Relaxed structures from a DFT study of Zn on C's site in Si2CN4 (Aea2)

They can include metastable forms and reference structures, such as a clean host or a free molecule. Learned potentials proposed many of the starting structures, and made any amorphous part.

A periodic cell (C11N48Si24Zn, charge +2), relaxed in r2SCAN with forces of up to 0.27 eV/Å left:
84
Lattice="10.9346 0 0 5.4673 -6.963 -7.2743 5.4673 6.963 -7.2743" pbc="T T T"
C 16.393 0.047 -14.246
N 12.955 1.233 -12.746
C 13.383 0.114 -12.293
N 19.347 -1.132 -11.989
N 13.791 -0.953 -11.961
C 19.188 0.06 -11.893
N 19.049 1.253 -11.751
Si 13.092 -4.161 -9.672
Si 7.685 -4.082 -9.704
Si 10.384 -2.785 -9.68
Si 16.903 2.748 -9.675
Si 11.343 2.845 -9.665
Si 14.093 4.066 -9.663
Si 8.652 4.237 -9.657
Si 15.871 -2.894 -9.613
N 10.838 -1.168 -9.507
C 10.843 0.038 -9.491
C 16.461 -0.09 -9.362
N 16.611 1.11 -9.374
N 10.853 1.247 -9.434
N 16.319 -1.289 -9.29
N 17.079 -3.967 -8.905
N 11.582 -3.779 -8.916
N 14.346 -3.265 -8.907
N 8.853 -3.092 -8.913
N 12.873 3.107 -8.911
N 7.459 3.229 -8.918
N 15.614 3.665 -8.938
N 10.176 3.901 -8.919
Zn 6.863 6.298 -7.468
Si 8.772 -2.603 -7.264
Si 7.699 2.926 -7.254
Si 15.666 3.984 -7.294
Si 6.147 -4.177 -7.19
Si 11.409 -4.109 -7.231
Si 14.2 -2.915 -7.235
N 8.674 -0.924 -7.163
Si 12.982 2.696 -7.241
Si 10.388 4.23 -7.235
N 13.952 -1.258 -6.974
C 13.632 -0.096 -7
C 8.311 0.205 -7.019
N 13.327 1.075 -6.973
N 10.936 -5.712 -6.94
N 10.901 5.802 -6.936
N 6.7 -5.808 -6.752
N 7.969 1.351 -6.818
N 12.934 -3.807 -6.484
N 15.679 -3.396 -6.479
N 7.445 -3.3 -6.456
N 10.232 -3.093 -6.481
N 11.489 3.128 -6.493
N 6.17 3.363 -6.465
N 14.221 3.679 -6.507
N 8.824 3.991 -6.492
N 5.859 4.973 -6.53
Si 7.561 -3.944 -4.902
Si 4.878 -2.794 -4.86
Si 13.112 -4.12 -4.801
Si 10.367 -2.815 -4.789
C 5.477 0.034 -4.769
N 5.654 1.231 -4.768
Si 11.382 2.831 -4.802
Si 5.958 2.87 -4.77
Si 8.701 4.246 -4.789
Si 14.137 4.176 -4.847
N 5.308 -1.158 -4.75
C 10.835 0.013 -4.489
N 11.046 1.204 -4.463
N 10.622 -1.178 -4.431
N 11.583 -3.8 -4.059
N 3.347 -3.038 -4.067
N 12.887 3.282 -4.072
N 4.687 3.749 -4.056
N 6.097 -3.717 -4.049
N 8.864 -3.324 -4.04
N 7.457 3.319 -4.049
N 10.19 3.849 -4.045
N 2.842 1.261 -2.436
N 7.921 1.133 -2.291
C 8.112 -0.058 -2.238
C 2.787 0.092 -2.231
N 8.309 -1.251 -2.14
N 2.645 -1.098 -1.868

A periodic cell (C11N48Si24Zn, charge +1, atomic moments summing to 0.6 μB), relaxed in r2SCAN with forces of up to 0.25 eV/Å left:
84
Lattice="10.9346 0 0 5.4673 -6.963 -7.2743 5.4673 6.963 -7.2743" pbc="T T T"
C 16.409 -0.061 -14.256
N 13.386 1.094 -12.045
C 13.568 -0.093 -11.944
N 13.732 -1.282 -11.795
N 19.377 -1.215 -11.808
C 19.147 -0.032 -11.816
N 18.912 1.151 -11.776
Si 13.188 -4.253 -9.673
Si 7.723 -4.14 -9.69
Si 10.487 -2.88 -9.686
Si 15.868 -2.767 -9.709
Si 11.463 2.751 -9.676
Si 16.916 2.868 -9.684
Si 14.162 4.048 -9.739
Si 8.751 4.152 -9.673
N 11.076 1.121 -9.463
N 10.972 -1.29 -9.372
N 16.16 -1.139 -9.407
C 11.019 -0.084 -9.448
C 16.346 0.055 -9.439
N 16.519 1.246 -9.405
N 17.146 -3.681 -8.967
N 15.678 3.841 -8.962
N 11.656 -3.941 -8.943
N 8.955 -3.182 -8.949
N 14.369 -3.218 -8.946
N 12.984 3.104 -8.923
N 7.49 3.242 -8.933
N 10.252 3.728 -8.925
Zn 15.128 -6.33 -7.535
N 16.04 5.968 -7.367
Si 6.138 -3.985 -7.319
Si 14.131 -2.855 -7.288
Si 8.829 -2.754 -7.288
Si 7.632 2.87 -7.264
Si 15.827 4.283 -7.286
Si 11.469 -4.228 -7.247
Si 13.156 2.772 -7.239
Si 10.426 4.082 -7.247
N 8.475 -1.127 -7.063
C 8.186 0.046 -7.067
C 13.712 -0.049 -7
N 13.54 1.138 -6.994
N 7.88 1.211 -7.018
N 10.852 5.701 -6.995
N 11.041 -5.821 -6.908
N 13.898 -1.246 -6.94
N 4.992 -4.925 -6.534
N 12.997 -3.874 -6.508
N 7.586 -3.706 -6.533
N 15.652 -3.317 -6.483
N 10.312 -3.168 -6.53
N 11.629 3.096 -6.499
N 6.147 3.325 -6.511
N 8.906 3.75 -6.504
N 14.359 3.754 -6.503
Si 7.664 -4.21 -4.877
Si 6.008 2.8 -4.876
Si 13.141 -4.182 -4.808
Si 4.949 -2.857 -4.78
Si 10.406 -2.842 -4.843
N 5.353 -1.235 -4.804
C 5.466 -0.032 -4.767
Si 11.489 2.781 -4.814
Si 8.731 4.083 -4.827
Si 14.236 4.114 -4.831
N 5.581 1.164 -4.706
N 10.644 -1.197 -4.545
C 10.886 -0.016 -4.55
N 11.104 1.17 -4.48
N 6.189 -3.79 -4.063
N 11.64 -3.761 -4.085
N 8.912 -3.319 -4.11
N 3.434 -3.207 -4.07
N 7.554 3.021 -4.086
N 13.021 3.139 -4.089
N 4.82 3.747 -4.079
N 10.27 3.787 -4.092
N 8.117 -1.273 -2.438
N 3.034 -1.15 -2.2
C 8.161 -0.101 -2.239
C 2.754 0.019 -2.134
N 2.481 1.194 -2.014
N 8.287 1.094 -1.896

A periodic cell (C11N48Si24Zn, charge +1, atomic moments summing to 0.7 μB), relaxed in r2SCAN with forces of up to 0.27 eV/Å left:
84
Lattice="10.9346 0 0 5.4673 -6.963 -7.2743 5.4673 6.963 -7.2743" pbc="T T T"
C 16.346 0.061 -14.309
Zn 12.29 -0.563 -13.817
N 13.713 -1.016 -12.18
N 19.448 -1.146 -12.054
C 19.168 0.023 -11.95
C 13.751 0.174 -11.862
N 18.903 1.193 -11.805
N 13.695 1.353 -11.655
N 15.664 -3.033 -11.364
Si 7.643 -4.096 -9.72
Si 13.117 -4.097 -9.687
Si 10.37 -2.813 -9.701
Si 15.862 -2.798 -9.657
Si 11.392 2.831 -9.707
Si 16.906 2.819 -9.724
Si 8.685 4.211 -9.716
Si 14.116 4.203 -9.683
N 10.783 -1.181 -9.555
C 10.873 0.021 -9.512
N 16.262 -1.185 -9.352
C 16.419 0.009 -9.401
N 10.966 1.222 -9.421
N 16.576 1.205 -9.382
N 7.473 3.225 -8.965
N 12.91 3.182 -8.961
N 15.629 3.731 -8.986
N 10.197 3.841 -8.965
N 11.597 -3.76 -8.937
N 17.063 -3.817 -8.937
N 14.337 -3.156 -8.935
N 8.855 -3.134 -8.937
Si 11.428 -4.098 -7.255
Si 8.74 -2.75 -7.266
Si 12.992 2.744 -7.296
Si 7.71 2.856 -7.317
Si 15.687 3.94 -7.333
Si 10.371 4.213 -7.296
Si 6.054 -4.22 -7.245
Si 14.204 -2.854 -7.25
N 13.284 1.108 -7.057
N 10.957 -5.701 -6.98
N 8.381 -1.117 -7.034
C 13.594 -0.058 -7.025
C 8.175 0.063 -7.039
N 7.958 1.25 -6.977
N 10.784 5.821 -7.022
N 13.908 -1.218 -6.936
N 6.162 -5.846 -6.825
N 12.959 -3.802 -6.522
N 7.533 -3.691 -6.488
N 15.701 -3.295 -6.525
N 10.255 -3.072 -6.512
N 11.526 3.198 -6.527
N 6.187 3.261 -6.479
N 14.251 3.649 -6.535
N 8.848 3.869 -6.537
N 5.883 4.819 -6.527
Si 4.904 -2.841 -4.874
Si 14.178 4.147 -4.876
Si 8.698 4.254 -4.862
Si 13.096 -4.141 -4.841
Si 7.673 -4.022 -4.815
Si 10.395 -2.704 -4.831
Si 5.99 2.816 -4.775
Si 11.392 2.913 -4.835
N 5.289 -1.199 -4.677
C 5.506 -0.017 -4.707
N 5.739 1.17 -4.711
N 10.861 -1.105 -4.553
C 10.924 0.101 -4.563
N 10.995 1.305 -4.506
N 6.13 -3.765 -4.094
N 11.572 -3.753 -4.108
N 3.38 -3.145 -4.109
N 8.841 -2.985 -4.098
N 7.482 3.314 -4.075
N 12.902 3.305 -4.098
N 4.705 3.69 -4.072
N 2.678 1.251 -2.375
C 2.747 0.057 -2.261
N 8.007 1.218 -2.262
N 2.819 -1.141 -2.075
C 8.181 0.034 -2.137
N 8.362 -1.153 -1.954

A periodic cell (C11N48Si24Zn, atomic moments summing to 1.4 μB), relaxed in r2SCAN with forces of up to 0.19 eV/Å left:
84
Lattice="10.9346 0 0 5.4673 -6.963 -7.2743 5.4673 6.963 -7.2743" pbc="T T T"
C 16.421 0.001 -14.323
Zn 11.062 0.085 -14.112
N 13.452 1.237 -11.985
N 19.355 -1.223 -11.946
N 13.828 -1.141 -11.874
C 13.653 0.048 -11.947
C 19.183 -0.03 -11.903
N 19.026 1.165 -11.812
Si 13.179 -4.153 -9.708
Si 7.664 -4.061 -9.698
Si 10.456 -2.843 -9.732
Si 15.83 -2.708 -9.742
Si 11.447 2.83 -9.734
Si 16.987 2.824 -9.706
Si 14.221 4.13 -9.68
Si 8.74 4.219 -9.708
N 10.827 -1.202 -9.546
N 15.916 -1.044 -9.506
C 10.952 -0.002 -9.546
C 16.372 0.067 -9.472
N 11.074 1.198 -9.499
N 16.816 1.182 -9.376
N 17.161 -3.462 -8.972
N 8.951 -3.179 -8.961
N 12.963 3.176 -8.975
N 10.249 3.812 -8.964
N 11.667 -3.79 -8.948
N 14.377 -3.186 -8.95
N 7.527 3.276 -8.949
N 15.716 3.687 -8.938
N 16.055 -5.262 -7.315
Si 11.498 -4.156 -7.274
Si 5.971 -3.817 -7.312
Si 8.8 -2.78 -7.293
Si 14.163 -2.796 -7.283
Si 7.745 2.803 -7.311
Si 13.089 2.773 -7.305
Si 10.412 4.159 -7.285
N 8.384 1.252 -7.178
Si 15.903 3.913 -7.238
N 13.494 -1.258 -7.095
C 13.481 -0.055 -7.116
C 8.405 0.048 -7.139
N 13.438 1.147 -7.079
N 11.047 -5.761 -7.019
N 8.454 -1.151 -7.047
N 10.856 5.763 -7.014
N 13.03 -3.86 -6.525
N 7.512 -3.654 -6.547
N 10.293 -3.166 -6.523
N 15.721 -2.833 -6.512
N 6.2 2.899 -6.549
N 11.598 3.156 -6.535
N 14.353 3.647 -6.544
N 8.878 3.857 -6.544
N 5.471 5.338 -6.52
Si 7.655 -4.076 -4.887
Si 14.245 4.095 -4.888
Si 8.743 4.198 -4.87
Si 13.158 -4.179 -4.843
Si 10.425 -2.81 -4.843
Si 4.911 -2.729 -4.807
Si 6.066 2.766 -4.835
Si 11.467 2.832 -4.848
N 10.819 -1.188 -4.558
C 10.938 0.013 -4.587
N 11.057 1.215 -4.552
C 5.52 -0.006 -4.406
N 5.789 1.162 -4.436
N 5.262 -1.175 -4.284
N 6.135 -3.758 -4.138
N 11.631 -3.809 -4.112
N 3.401 -3.158 -4.101
N 8.893 -3.155 -4.099
N 7.556 3.215 -4.104
N 12.998 3.174 -4.115
N 4.798 3.69 -4.109
N 10.264 3.848 -4.131
N 2.936 -1.099 -2.189
C 8.262 -0.014 -2.179
C 2.663 0.076 -2.162
N 8.051 1.169 -2.24
N 8.477 -1.199 -2.06
N 2.361 1.245 -2.063

A periodic cell (C11N48Si24Zn, atomic moments summing to 1.4 μB), relaxed in r2SCAN with forces of up to 0.19 eV/Å left:
84
Lattice="10.9346 0 0 5.4673 -6.963 -7.2743 5.4673 6.963 -7.2743" pbc="T T T"
C 16.393 0.005 -14.33
Zn 10.754 -0.075 -14.077
N 19.423 -1.191 -12.043
C 19.17 -0.014 -11.96
N 13.404 1.217 -11.959
C 13.626 0.032 -11.92
N 13.835 -1.154 -11.832
N 18.952 1.165 -11.849
Si 16.975 2.741 -9.754
Si 13.141 -4.197 -9.72
Si 7.663 -4.103 -9.698
Si 10.432 -2.815 -9.745
Si 15.832 -2.817 -9.724
Si 11.418 2.854 -9.748
Si 14.201 4.074 -9.718
Si 8.7 4.175 -9.721
C 10.928 0.016 -9.557
N 11.036 1.217 -9.555
N 10.82 -1.186 -9.512
C 16.434 -0.045 -9.492
N 16.847 1.084 -9.502
N 16.031 -1.176 -9.42
N 11.627 -3.803 -8.976
N 17.098 -3.685 -8.951
N 14.351 -3.247 -8.965
N 8.914 -3.146 -8.985
N 7.499 3.209 -8.967
N 12.928 3.177 -8.977
N 15.653 3.516 -8.99
N 10.212 3.806 -8.964
Si 11.469 -4.154 -7.297
Si 5.967 -3.907 -7.253
Si 8.784 -2.765 -7.31
Si 14.132 -2.785 -7.324
Si 7.711 2.805 -7.305
Si 13.086 2.79 -7.308
Si 15.908 3.846 -7.327
Si 10.383 4.16 -7.29
N 5.821 5.293 -7.301
N 13.478 -1.239 -7.181
C 13.478 -0.034 -7.147
C 8.38 0.055 -7.122
N 13.448 1.166 -7.059
N 8.361 1.258 -7.146
N 11.029 -5.757 -7.017
N 8.427 -1.145 -7.04
N 10.825 5.768 -7.031
N 13.004 -3.848 -6.558
N 7.521 -3.656 -6.562
N 10.281 -3.151 -6.551
N 15.681 -2.871 -6.567
N 14.367 3.671 -6.564
N 5.423 -5.318 -6.536
N 6.156 2.852 -6.529
N 11.59 3.172 -6.539
N 8.855 3.854 -6.54
Si 13.13 -4.173 -4.879
Si 7.624 -4.094 -4.903
Si 10.399 -2.821 -4.865
Si 4.878 -2.746 -4.85
Si 11.467 2.823 -4.858
Si 14.233 4.106 -4.907
Si 8.726 4.181 -4.86
Si 6.033 2.747 -4.824
N 10.77 -1.196 -4.566
C 10.947 -0.003 -4.601
N 11.127 1.19 -4.57
N 5.162 -1.144 -4.45
C 5.424 0.024 -4.422
N 5.678 1.195 -4.3
N 4.812 3.775 -4.15
N 11.611 -3.815 -4.142
N 6.139 -3.677 -4.125
N 3.385 -3.19 -4.12
N 8.876 -3.184 -4.131
N 7.54 3.177 -4.114
N 12.988 3.206 -4.113
N 10.245 3.798 -4.127
N 2.895 -1.148 -2.244
C 8.267 -0.057 -2.191
C 2.696 0.037 -2.204
N 8.031 1.126 -2.211
N 8.528 -1.235 -2.098
N 2.496 1.226 -2.109

A periodic cell (C11N48Si24Zn, atomic moments summing to 1.4 μB), relaxed in r2SCAN with forces of up to 0.16 eV/Å left:
84
Lattice="10.9346 0 0 5.4673 -6.963 -7.2743 5.4673 6.963 -7.2743" pbc="T T T"
C 16.371 0.014 -14.325
Zn 11.245 -0.1 -14.039
N 13.556 1.363 -12.067
N 19.295 -1.26 -12.006
C 13.686 0.168 -11.953
C 19.076 -0.08 -11.908
N 13.791 -1.031 -11.82
N 18.859 1.104 -11.765
Si 7.667 -4.111 -9.717
Si 13.139 -4.138 -9.702
Si 10.408 -2.879 -9.73
Si 15.834 -2.749 -9.691
Si 11.413 2.795 -9.716
Si 16.904 2.856 -9.663
Si 8.703 4.156 -9.704
N 10.838 -1.241 -9.64
C 10.908 -0.038 -9.607
Si 14.151 4.155 -9.613
N 10.977 1.168 -9.547
C 16.328 0.058 -9.391
N 16.515 1.247 -9.36
N 16.123 -1.127 -9.349
N 17.109 -3.65 -8.967
N 11.628 -3.803 -8.926
N 8.904 -3.177 -8.933
N 14.351 -3.199 -8.93
N 12.932 3.103 -8.947
N 7.483 3.216 -8.926
N 10.21 3.778 -8.945
N 15.678 3.799 -8.89
Si 6.136 -3.924 -7.277
Si 8.837 -2.658 -7.293
N 8.753 -0.984 -7.268
Si 12.968 2.663 -7.279
Si 7.688 2.88 -7.254
Si 10.362 4.184 -7.276
N 6.511 -5.557 -7.235
Si 11.442 -4.157 -7.248
Si 14.178 -2.909 -7.248
Si 15.764 3.912 -7.182
C 8.486 0.175 -7.116
N 13.097 0.996 -7.089
N 10.875 5.773 -7.05
N 10.938 -5.745 -6.992
C 13.453 -0.153 -7.034
N 13.778 -1.306 -6.921
N 8.279 1.346 -6.923
N 12.981 -3.911 -6.505
N 15.693 -3.237 -6.51
N 10.288 -3.123 -6.484
N 6.138 3 -6.52
N 11.503 3.15 -6.508
N 14.26 3.459 -6.509
N 8.811 3.976 -6.525
N 7.512 -3.307 -6.438
N 5.089 5.328 -6.311
Si 7.682 -3.946 -4.856
Si 14.192 4.05 -4.894
Si 13.097 -4.223 -4.811
Si 4.887 -2.837 -4.846
Si 10.419 -2.754 -4.802
Si 6.025 2.747 -4.817
Si 11.387 2.878 -4.813
Si 8.683 4.292 -4.834
N 5.165 -1.195 -4.619
N 10.839 -1.136 -4.552
C 5.514 -0.045 -4.579
C 10.903 0.071 -4.54
N 5.877 1.101 -4.482
N 10.966 1.273 -4.458
N 11.599 -3.773 -4.066
N 6.15 -3.734 -4.092
N 3.393 -3.246 -4.089
N 12.911 3.228 -4.098
N 7.496 3.278 -4.083
N 4.713 3.585 -4.075
N 10.201 3.914 -4.099
N 8.895 -3.063 -4.028
N 2.636 1.218 -2.377
C 2.762 0.026 -2.302
N 2.882 -1.174 -2.18
N 8.066 1.188 -2.237
C 8.157 -0.009 -2.138
N 8.25 -1.206 -1.975

A periodic cell (C11N48Si24Zn, charge +4), relaxed in r2SCAN with forces of up to 0.19 eV/Å left:
84
Lattice="10.9346 0 0 5.4673 -6.963 -7.2743 5.4673 6.963 -7.2743" pbc="T T T"
C 16.402 0.047 -14.237
N 12.861 1.194 -12.775
C 13.323 0.06 -12.305
N 19.378 -1.114 -11.991
N 13.767 -0.976 -11.969
C 19.202 0.075 -11.9
N 19.061 1.269 -11.764
Si 13.088 -4.17 -9.663
Si 7.701 -4.061 -9.714
Si 10.392 -2.777 -9.69
Si 16.903 2.736 -9.675
Si 11.335 2.851 -9.659
Si 14.095 4.074 -9.652
Si 8.642 4.249 -9.652
Si 15.865 -2.889 -9.624
N 10.855 -1.165 -9.513
C 10.854 0.041 -9.494
C 16.469 -0.098 -9.359
N 16.627 1.1 -9.365
N 10.864 1.249 -9.443
N 16.32 -1.298 -9.288
N 17.084 -3.967 -8.924
N 11.58 -3.776 -8.917
N 14.346 -3.27 -8.911
N 8.863 -3.072 -8.923
N 12.864 3.121 -8.914
N 7.451 3.24 -8.916
N 15.613 3.65 -8.941
N 10.167 3.906 -8.919
Zn 6.894 6.204 -7.517
Si 8.787 -2.597 -7.28
Si 7.693 2.924 -7.259
Si 15.65 3.992 -7.298
Si 6.12 -4.121 -7.228
Si 11.411 -4.111 -7.234
Si 14.186 -2.901 -7.248
Si 12.981 2.7 -7.246
Si 10.389 4.231 -7.238
N 8.659 -0.93 -7.11
N 13.964 -1.255 -6.959
C 13.637 -0.093 -7.001
C 8.308 0.206 -6.99
N 13.33 1.074 -6.985
N 10.969 -5.713 -6.929
N 10.875 5.804 -6.92
N 7.975 1.356 -6.8
N 6.705 -5.841 -6.704
N 12.931 -3.787 -6.482
N 15.672 -3.412 -6.476
N 7.45 -3.343 -6.484
N 10.225 -3.107 -6.482
N 11.486 3.127 -6.501
N 6.169 3.395 -6.466
N 14.211 3.683 -6.504
N 8.818 3.994 -6.494
N 5.85 4.984 -6.514
Si 7.548 -3.894 -4.884
Si 13.105 -4.111 -4.797
Si 4.852 -2.784 -4.849
Si 10.378 -2.809 -4.791
N 5.335 -1.167 -4.775
C 5.492 0.028 -4.782
N 5.674 1.221 -4.774
Si 11.394 2.821 -4.81
Si 5.957 2.87 -4.775
Si 8.709 4.185 -4.793
Si 14.14 4.19 -4.848
C 10.857 0.012 -4.487
N 10.643 -1.179 -4.442
N 11.07 1.201 -4.45
N 11.575 -3.807 -4.059
N 6.079 -3.713 -4.055
N 3.331 -3.021 -4.063
N 12.884 3.303 -4.073
N 4.686 3.74 -4.06
N 10.194 3.832 -4.052
N 8.867 -3.309 -4.041
N 7.451 3.319 -4.041
N 2.838 1.275 -2.416
N 7.915 1.13 -2.282
C 8.126 -0.056 -2.222
C 2.782 0.108 -2.214
N 8.345 -1.244 -2.116
N 2.637 -1.085 -1.843

A periodic cell (C11N48Si24Zn, charge +1, atomic moments summing to 0.6 μB), relaxed in r2SCAN:
84
Lattice="10.9346 0 0 5.4673 -6.963 -7.2743 5.4673 6.963 -7.2743" pbc="T T T"
C 16.36 0.057 -14.275
N 13.782 -1.1 -11.985
N 19.389 -1.103 -12.029
C 19.19 0.084 -11.937
C 13.68 0.095 -11.838
N 19.002 1.27 -11.798
N 13.589 1.289 -11.684
Si 7.645 -4.068 -9.734
Si 13.098 -4.115 -9.681
Si 10.364 -2.779 -9.685
Si 15.853 -2.83 -9.677
Si 16.895 2.794 -9.713
Si 11.367 2.856 -9.69
Si 8.657 4.244 -9.671
Si 14.108 4.177 -9.689
N 10.739 -1.145 -9.489
C 10.83 0.057 -9.461
N 16.254 -1.212 -9.397
C 16.413 -0.018 -9.423
N 16.582 1.177 -9.38
N 10.911 1.26 -9.37
N 17.064 -3.834 -8.955
N 7.465 3.215 -8.954
N 12.893 3.188 -8.953
N 15.626 3.725 -8.979
N 10.186 3.903 -8.953
N 11.587 -3.741 -8.931
N 14.336 -3.186 -8.937
N 8.85 -3.139 -8.927
Si 6.04 -4.266 -7.265
Si 11.425 -4.087 -7.251
Si 14.203 -2.854 -7.26
Si 8.709 -2.78 -7.251
Si 7.7 2.836 -7.301
Si 13.006 2.759 -7.291
Si 15.693 3.987 -7.324
Si 10.364 4.215 -7.267
Zn 6.865 6.309 -7.298
N 6.16 -5.926 -6.951
N 11.015 -5.708 -6.992
N 13.953 -1.203 -6.973
N 8.345 -1.145 -7.007
C 8.142 0.036 -7.017
C 13.64 -0.04 -7.038
N 13.34 1.13 -7.045
N 7.926 1.225 -6.96
N 10.754 5.821 -6.95
N 12.943 -3.757 -6.507
N 7.51 -3.744 -6.487
N 15.685 -3.333 -6.516
N 10.227 -3.098 -6.504
N 11.524 3.181 -6.53
N 6.174 3.279 -6.492
N 14.245 3.705 -6.53
N 8.838 3.854 -6.525
N 5.912 4.889 -6.508
Si 4.903 -2.828 -4.872
Si 14.166 4.198 -4.871
Si 7.636 -4.094 -4.808
Si 13.102 -4.085 -4.826
Si 10.364 -2.749 -4.824
Si 5.957 2.841 -4.781
Si 11.401 2.879 -4.841
Si 8.681 4.214 -4.837
N 5.339 -1.192 -4.71
C 5.471 0.003 -4.739
N 5.607 1.205 -4.741
C 10.934 0.056 -4.564
N 10.814 -1.145 -4.534
N 11.073 1.253 -4.521
N 6.1 -3.771 -4.081
N 11.565 -3.77 -4.096
N 3.355 -3.038 -4.085
N 8.819 -3.05 -4.098
N 7.464 3.25 -4.075
N 12.904 3.317 -4.106
N 4.7 3.753 -4.067
N 10.185 3.842 -4.091
N 2.698 1.245 -2.434
C 2.719 0.076 -2.212
N 7.953 1.196 -2.223
C 8.164 0.014 -2.134
N 8.382 -1.168 -1.981
N 2.673 -1.114 -1.849

A periodic cell (C11N48Si24Zn, charge +3, atomic moments summing to 0.7 μB), relaxed in r2SCAN with forces of up to 0.22 eV/Å left:
84
Lattice="10.9346 0 0 5.4673 -6.963 -7.2743 5.4673 6.963 -7.2743" pbc="T T T"
C 16.382 0.056 -14.24
N 12.886 1.197 -12.78
C 13.362 0.065 -12.324
N 19.352 -1.123 -11.993
N 13.788 -0.971 -11.974
C 19.191 0.067 -11.893
N 19.06 1.261 -11.749
Si 13.088 -4.173 -9.662
Si 7.7 -4.054 -9.709
Si 10.396 -2.776 -9.687
Si 16.904 2.747 -9.676
Si 11.34 2.849 -9.661
Si 14.095 4.072 -9.653
Si 8.655 4.238 -9.661
Si 15.863 -2.882 -9.621
N 10.857 -1.163 -9.508
C 10.85 0.043 -9.495
C 16.467 -0.088 -9.364
N 16.62 1.111 -9.371
N 10.853 1.251 -9.448
N 16.323 -1.288 -9.296
N 17.083 -3.961 -8.922
N 11.58 -3.779 -8.915
N 14.345 -3.264 -8.915
N 8.865 -3.072 -8.918
N 12.872 3.106 -8.916
N 7.455 3.249 -8.914
N 15.619 3.666 -8.943
N 10.176 3.908 -8.917
Zn 6.929 6.146 -7.53
Si 8.791 -2.594 -7.273
Si 7.691 2.926 -7.254
Si 15.658 3.999 -7.298
Si 6.115 -4.095 -7.224
Si 11.409 -4.107 -7.23
Si 14.182 -2.909 -7.247
Si 12.986 2.693 -7.245
Si 10.393 4.236 -7.233
N 8.651 -0.926 -7.13
N 13.955 -1.26 -6.966
C 13.63 -0.099 -6.997
C 8.298 0.208 -7
N 13.323 1.07 -6.973
N 10.914 -5.702 -6.936
N 10.881 5.811 -6.921
N 7.963 1.356 -6.806
N 6.708 -5.855 -6.704
N 12.938 -3.816 -6.486
N 15.67 -3.403 -6.474
N 7.455 -3.343 -6.479
N 10.235 -3.085 -6.483
N 11.491 3.128 -6.5
N 6.168 3.388 -6.46
N 14.216 3.682 -6.504
N 8.817 4 -6.497
N 5.845 4.995 -6.506
Si 7.552 -3.905 -4.886
Si 13.106 -4.123 -4.802
Si 4.859 -2.782 -4.85
Si 10.38 -2.807 -4.793
N 5.316 -1.161 -4.756
C 5.472 0.034 -4.773
N 5.642 1.229 -4.771
Si 11.394 2.821 -4.81
Si 5.956 2.868 -4.771
Si 8.711 4.182 -4.794
Si 14.143 4.187 -4.846
C 10.853 0.012 -4.481
N 11.066 1.202 -4.451
N 10.639 -1.178 -4.424
N 11.579 -3.804 -4.06
N 6.086 -3.715 -4.055
N 3.337 -3.033 -4.068
N 12.888 3.292 -4.073
N 4.69 3.748 -4.058
N 8.872 -3.318 -4.04
N 7.457 3.311 -4.042
N 10.198 3.837 -4.049
N 2.834 1.278 -2.397
N 7.928 1.13 -2.28
C 8.119 -0.06 -2.226
C 2.791 0.108 -2.213
N 8.315 -1.252 -2.126
N 2.656 -1.09 -1.859

A periodic cell (C11N48Si24Zn, atomic moments summing to 1.4 μB), relaxed in r2SCAN with forces of up to 0.18 eV/Å left:
84
Lattice="10.9346 0 0 5.4673 -6.963 -7.2743 5.4673 6.963 -7.2743" pbc="T T T"
C 16.39 -0.047 -14.318
Zn 11.579 0.09 -13.927
N 19.23 -1.258 -11.905
N 13.811 -1.128 -11.918
C 19.106 -0.06 -11.894
C 13.737 0.078 -11.785
N 18.998 1.141 -11.826
N 13.637 1.273 -11.633
Si 10.428 -2.826 -9.757
Si 13.105 -4.208 -9.73
Si 7.677 -4.111 -9.659
Si 15.818 -2.869 -9.694
Si 16.89 2.739 -9.711
Si 11.373 2.817 -9.724
Si 14.121 4.055 -9.74
Si 8.653 4.159 -9.7
N 10.958 -1.226 -9.62
C 10.948 -0.018 -9.584
N 10.947 1.187 -9.511
N 16.142 -1.246 -9.396
C 16.41 -0.071 -9.423
N 16.697 1.096 -9.379
N 11.592 -3.844 -8.968
N 14.319 -3.262 -8.95
N 8.898 -3.073 -8.98
N 12.879 3.134 -8.959
N 15.597 3.592 -8.974
N 17.074 -3.78 -8.907
N 7.435 3.212 -8.947
N 10.163 3.78 -8.947
Si 11.437 -4.201 -7.286
Si 14.11 -2.867 -7.292
Si 8.904 -2.563 -7.33
N 9.016 -0.884 -7.269
Si 13.03 2.742 -7.295
Si 7.621 2.877 -7.275
Si 15.767 3.986 -7.318
Si 10.36 4.123 -7.273
Si 6.113 -3.771 -7.195
N 13.58 -1.285 -7.074
C 13.502 -0.082 -7.09
C 8.497 0.194 -7.122
N 13.412 1.118 -7.05
N 5.392 5.547 -7.146
N 10.986 -5.806 -7.016
N 10.862 5.713 -7.008
N 8.018 1.279 -6.924
N 12.968 -3.91 -6.535
N 10.285 -3.186 -6.527
N 7.547 -3.143 -6.5
N 15.638 -3.082 -6.521
N 6.092 3.114 -6.527
N 11.527 3.09 -6.516
N 14.264 3.672 -6.538
N 8.822 3.867 -6.528
N 6.471 -5.177 -6.261
Si 7.533 -4.161 -4.987
Si 5.976 2.797 -4.852
Si 14.143 4.076 -4.873
Si 13.084 -4.217 -4.844
Si 10.341 -2.88 -4.829
Si 4.831 -2.786 -4.818
Si 11.412 2.753 -4.828
Si 8.7 4.191 -4.843
C 10.914 -0.069 -4.554
C 5.399 0.01 -4.567
N 10.793 -1.268 -4.516
N 5.101 -1.154 -4.535
N 11.042 1.134 -4.522
N 5.689 1.177 -4.53
N 11.553 -3.894 -4.115
N 6.088 -3.706 -4.091
N 3.322 -3.19 -4.098
N 8.802 -3.189 -4.139
N 12.933 3.13 -4.076
N 7.476 3.22 -4.109
N 4.729 3.732 -4.133
N 10.206 3.759 -4.098
N 8.012 1.123 -2.255
N 2.846 -1.158 -2.183
C 8.176 -0.075 -2.217
C 2.741 0.041 -2.158
N 8.355 -1.264 -2.115
N 2.635 1.243 -2.05
